Compound  Space group  Case  Method  Result  measured
scheelite-type ZrGeO$_4$  -  +1.6% biaxial strain parallel to (100), zero out-of-plane strain  DFT (PBEsol)  computed VBM–CBM gap 3.70 eV  -
Au3 Ba1 Si1  I4mm  -  AM05  heat of formation -0.52 eV/atom  -
As1 Co1 O4  C2/m  biaxial ε$_∥$ = +2.4%, (100) plane  HSE06+D3(BJ)  computed VBM–CBM gap 4.04 eV  -
ilmenite ZnSnO$_3$  -  +3.6% [0001] uniaxial strain, lateral dimensions fixed  DFT (r2SCAN)  computed minimum direct band gap 2.139 eV  unstrained ZnSnO3 (R-3): optical gap 3.7 eV (at an unstated temperature, by optical absorption)
CaZnAl6  P4/mmm  -  LAK  computed VBM–CBM gap 0.00 eV  -
Al2 Hf1 N4 Zn1  I$\bar{4}$2m  -  PET-MAD-S 1.6 (machine-learned potential)  compression modulus 178 GPa  -
Y2ZnTiO6  R-3  -  SevenNet-0 (machine-learned potential)  heat of formation -2.96 eV/atom  -
Ca1 Cd3 O4  Pmmm  -  DFT (PBEsol)  heat of formation -1.57 eV/atom  -